DFT results

Measurements on WSe2 (P63/mmc) find a band gap of 1.3 eV (2H, time-resolved ARPES). HSE06 gives 2H-WSe₂ a theoretical bandgap of 1.50 eV. HSE06 predicts that LiSr8Mn15Sb16 (Cm) has a theoretical bandgap of 0.00 eV. HSE06 gives Ra₃Sn₂O₇ (I4/mmm) a theoretical bandgap of 3.05 eV. HSE06 gives ScAl(BO₃)₂ (R3̄) a theoretical bandgap of 6.48 eV. r²SCAN gives AgZr₁₅O₃₂ (P1) a theoretical bandgap of 0.73 eV. HSE06 gives Cu₃Pt₃S₈ (R3̄m) a theoretical bandgap of 0.00 eV. r2SCAN+rVV10 gives Mg₂HgTe₃ (Cc) a theoretical bandgap of 1.69 eV. HSE06 predicts that Be₃₅CoSe₃₆ (P1) has a theoretical bandgap of 2.81 eV. evGW0 gives Na₂CdSiO₄ (Pc) a theoretical bandgap of 5.71 eV. an optimally tuned hybrid with spin-orbit coupling gives double perovskite Sr₂LaBiO₆ a theoretical bandgap of 4.04 eV. Experimentally, YGe2 (Cc (tetragonal), I41/amd) has a band gap of 0 eV (a metal, no gap). r²SCAN predicts that YGe₂ (Cmmm) has a theoretical bandgap of 0.00 eV. r²SCAN gives CaZn(CO₃)₂ (R3̄) a theoretical bandgap of 4.75 eV. QSGW gives ordered In₀.₅Al₀.₅Sb (P4̄m2) a theoretical bandgap of 1.55 eV. r²SCAN predicts that HfTaSi (Fmmm) has a theoretical bandgap of 0.00 eV. In the lab, TlCl (Pm-3m) shows a band gap of 3.22 eV (indirect). optB86b-vdW predicts that TlCl (Cmcm) has a theoretical bandgap of 2.29 eV. r²SCAN gives La18Ni12O41 (Cm) a theoretical bandgap of 0.43 eV.